In the lab, In3PAs2 (alloy, F-43m) shows a band gap of 0.7 eV (0 K, transmission edge and photoluminescence). In₃PAs₂ in P3m1, no. 156 was studied in PBE0, where its computed band gap equals 1.07 eV. MnSbSe₂I in C2/m, no. 12 (+4.5% (001) biaxial strain) was studied in DFT-PBE, where its magnetic moment equals 1.00 μB per atom. MgPbSSe in R3m, no. 160 (-0.8% (112̄0) biaxial strain) was studied in PET-OMAD-S (machine-learned potential), where its energy relative to the unstrained cell equals 0.974 meV/atom and its mean in-plane stress, positive in tension equals -0.857 GPa. Within PET-OMat-S (machine-learned potential), Zr₃Te₂S in R32, no. 155 (+1.6% (0001) biaxial strain) is found to have a volume of 22.8 Å³ per atom. Within SevenNet-l3i5+D3(BJ) (machine-learned potential), PbSi₅N₈ in R3̄m, no. 166 is found to have a volume of 9.4 Å³ per atom. Within DFT-PBE, TlSnF₃ in Pm3̄m, no. 221 is found to have a volume of 20.8 Å³ per atom. In experiments on KCoF3 (P4/mmm), the ordered moment is 3.33 μB (powder, for Co, neutron diffraction). Within LDA+U, KCoF₃ in P4/mmm, no. 123 is found to have a largest spin moment on one atom of 2.686 μB. Within PBEsol0, ordered RuGe₀.₂₅Si₀.₇₅ in R3, no. 146 (remark: doubtful: the step to a band edge, which was taken from another method's bands, may not hold here) is found to have a computed band gap of 1.28 eV. ordered Mo₀.₅W₀.₅S₂ in P6̄m2, no. 187 (-0.8% (0001) biaxial strain) was studied in rev-vdW-DF2, where its lattice constant a equals 3.143 Å, its lattice constant c equals 12.40 Å, its density equals 6.385 g/cm³, its mean distance to the nearest neighbour equals 2.408 Å, its shortest distance from W to its first shell of neighbours equals 2.411 Å and its longest distance from W to its first shell of neighbours equals 2.411 Å. Within DFT-PBEsol, Sr₃GaNbO₇ in I4mm, no. 107 is found to have a computed smallest direct gap of 1.055 eV. Sn₂ZnO₃ in P4/nmm, no. 129 (under 1 GPa) was studied in r²SCAN+D3(BJ), where its change in volume equals -2.264 %. A two-dimensional (2D) nanosheet of MnBi₂Te₄ was studied in WC, where its magnetic moment equals 0.71 μB per atom. As measured, CdS (F-43m) has a band gap of 2.42 eV (sphalerite, 298 K). Within GW (G0W0 from LDA), zinc-blende CdS in F-43m is found to have a computed smallest direct gap of 2.080 eV. Within revPBE, a two-dimensional (2D) nanosheet of SnBiSbTe₄ is found to have an ionization energy of 4.97 eV. MgTiS3 in P1 (+1.5% shear strain between [100] and [010]) was studied in DFT-HSE06 (remark: doubtful: the differences between the cells may be largely numerical noise or rounding), where its computed band gap equals 0.93 eV. Within DFT (LDA), MgSnN₂ in R3m, no. 160 is found to have a formation energy of -0.47 eV per atom. Within r²SCAN+D3(BJ), MoReS4 in R3m is found to have a density of states within about 0.2 eV of the Fermi level of 0.594 states/eV per atom. Within r²SCAN+rVV10, TiReS₂Te₂ in P6̄m2, no. 187 (under 1 GPa) is found to have a density of states within about 0.2 eV of the Fermi level of 0.733 states/eV per atom. InGa₃Al₂P₆ in R3, no. 146 ([11̄00] axis strained uniaxially by -0.5%) was studied in DFT-PBEsol, where its mean transverse strain equals 0.120 %. Within vdW-DF-cx, P-AuBr ([100] axis strained uniaxially by -1.5%) (remark: without LO-TO splitting) is found to have a highest zone-center phonon of 241 cm⁻¹. Al₃B₃N₅P in P3m1, no. 156 (under 2 GPa) was studied in r²SCAN+D3(BJ), where its computed band gap equals 0.00 eV. Within MACE-MPA-0 (machine-learned potential), Sb2AlNP2 in P3m1 (remark: doubtful: it relaxed to a cell whose proportions differ from the given one's by over 8%) is found to have a formation energy of 0.09 eV per atom. Within DFT-PBEsol, wurtzite SiGe in P63mc is found to have a lattice constant a of 3.900 Å, a lattice constant c of 6.441 Å, a density of 3.943 g/cm³, a mean distance to the nearest neighbour of 2.393 Å, a shortest distance from Si to its first shell of neighbours of 2.393 Å and a longest distance from Si to its first shell of neighbours of 2.410 Å. Sr₂BiAsO₆ in I4/m, no. 87 (-3% (001) biaxial strain) was studied in DFT-PBE, where its lattice constant a equals 5.619 Å, its lattice constant c equals 8.587 Å, its density equals 6.800 g/cm³, its mean distance to the nearest neighbour equals 2.057 Å, its shortest distance from O to its first shell of neighbours equals 1.844 Å and its longest distance from O to its first shell of neighbours equals 1.940 Å. When Sn2OF2 (C2/m) is measured, the volume is 18.87 Å³/atom (diffraction). Sn₂OF₂ in C2/m, no. 12 was studied in DFT (LDA) (remark: doubtful: the cell may not be fully relaxed), where its volume equals 17.0 Å³ per atom. CdCl2-type NiI₂ was studied in DFT (LDA) (remark: not the ground state; doubtful), where its volume equals 25.2 Å³ per atom. Within PBE+U, GdTiSb3 in Pbcm is found to have a volume of 25.4 Å³ per atom. When SnSe2 (1T layered hexagonal (trigonal), P-3m1) is measured, the band gap is 1.0 eV (optical absorption). Within DFT-PBE, SnSe2 in I-42d is found to have a computed band gap of 1.30 eV. As measured, CuInS2 (I-42d) has an electron mass of 0.16 m_e. CuInS2 in P63/mmc was studied in PBEsol+U, where its electron effective mass equals 0.19 electron masses. Within DFT (LDA), SnPbHf₂O₆ in Amm2, no. 38 (ε_biax = +2% in the (010) plane, all other strains zero) is found to have a hole mass (harmonic mean over directions) of 0.600 m_e, an energy relative to the unstrained cell of 10.32 meV/atom and a mean in-plane stress, positive in tension of 6.198 GPa. Within DFT (LDA), rhombohedral Ba₂BiSbO₆ is found to have a computed band gap of 1.70 eV. Within rev-vdW-DF2, ZrWS4 in P2/m is found to have a computed band gap of 0.00 eV.